{"formula": "tetragonal Ta4RhSn", "sg": "I422, #97", "xc": "HSE06 hybrid DFT", "theoretical energy band gap [eV]": 0.00}
{"formula": "tetragonal Hf2Ge", "sg": "I4/mcm, #140", "case": "-0.8% biaxial strain in the (110) plane", "xc": "EV93", "theoretical energy band gap [eV]": 0.00, "observed": "unstrained Hf2Ge (I4/mcm): band gap 0 eV (metallic, no gap)"}
{"formula": "tetragonal PdPtSi2", "sg": "P4mm, #99", "xc": "HSE06 hybrid DFT", "theoretical energy band gap [eV]": 0.00}
{"formula": "orthorhombic InSb", "sg": "Pmna, #53", "xc": "HSE06 hybrid DFT", "theoretical energy band gap [eV]": 0.00, "observed": "InSb (sphalerite, F-43m): band gap 0.17 eV (300 K, direct)"}
{"formula": "rhombohedral Ta3Ru4Zn", "sg": "R-3m, #166", "case": "on the lattice of V3Ru4Zn", "xc": "HSE06 hybrid DFT", "theoretical energy band gap [eV]": 0.00}
{"formula": "hexagonal Hf2N2Se", "sg": "P6_3/mmc, #194", "case": "-0.8% biaxial strain in the (0001) plane", "xc": "DFT-LDA", "theoretical energy band gap [eV]": 0.47}
{"formula": "trigonal Si3GeSn2", "sg": "P3m1, #156", "case": "-1% biaxial strain in the (0001) plane", "xc": "AM05", "theoretical energy band gap [eV]": 0.00}
{"formula": "trigonal La2O3", "sg": "P-3m1, #164", "case": "on the lattice of Pu2O3", "xc": "LDA+U", "theoretical energy band gap [eV]": 3.66, "observed": "unstrained La2O3 (P-3m1): band gap 6.0 eV (approximate)"}
{"formula": "monoclinic CaTaO2", "sg": "C2/m, #12", "xc": "HSE12", "theoretical energy band gap [eV]": 0.00}
{"formula": "trigonal In2Al2NAs3", "sg": "P3m1, #156", "xc": "vdW-DF-C09", "theoretical energy band gap [eV]": 0.00}
{"formula": "Co2C", "sg": "Pbcn", "case": "on the lattice of Co2N", "xc": "HSE06 hybrid DFT", "theoretical energy band gap [eV]": 0.00}
{"formula": "Mg2HfZrN4", "sg": "P2/m", "case": "+2% biaxial strain in the (001) plane, other dimensions held", "xc": "HSE06 hybrid DFT", "theoretical energy band gap [eV]": 2.09}